Calculated properties

| Compound | Symmetry | System | Theory | Volume [Å³ per atom] | lab value |
|---|---|---|---|---|---|
| ZrWSn2S8 | C2/m, #12 | - | PET-MAD-S 1.6 (machine-learned potential) | 23.5 | - |
| Zn3CdSSeTe2 | Cm, #8 | - | DFT (PBEsol) | 25.5 | - |
| ScGa2N3 | Immm, #71 | - | LAK | 10.4 | - |
| Ru3Co2Al5 | P2/m, #10 | - | HSE06 hybrid DFT | 12.4 | - |
| cubic Hf3N4 | I-43d | - | r2SCAN meta-GGA | 10.8 | volume = 10.75 Å³/atom (diffraction) |
| Mg2RhAu4 | I4/mmm, #139 | - | PET-OMat-S (machine-learned potential) | 18.5 | - |
| MgHg4Te5 | I-4m2, #119 | - | r2SCAN+D3(BJ) | 34.5 | - |
| Pb3ZnS3Te | Pm, #6 | - | r2SCAN meta-GGA | 32.3 | - |
| Al6P5As | C222 | at 1 GPa | r2SCAN meta-GGA | 20.6 | - |
| A15 Mo3Ir | - | +2% uniaxial strain along [111] | DFT (PBEsol) | 15.2 | - |
| Ag3TiRh4 | P4/mmm, #123 | - | r2SCAN meta-GGA | 15.2 | - |
| AuCuBr6 | R-3, #148 | - | PET-MAD-S 1.6 (machine-learned potential) | 26.8 | - |
| CaPb2F6 | Immm, #71 | - | DFT (PBEsol) | 15.8 | - |
| YCuZn | Cmcm | - | PET-OMAD-S (machine-learned potential) | 17.9 | - |
| CdZn4Te5 | P3m1, #156 | - | MACE-MPA-0 (machine-learned potential) | 31.2 | - |
| CrB | Cmcm | - | r2SCAN-L | 8.3 | volume = 8.50 Å³/atom (diffraction) |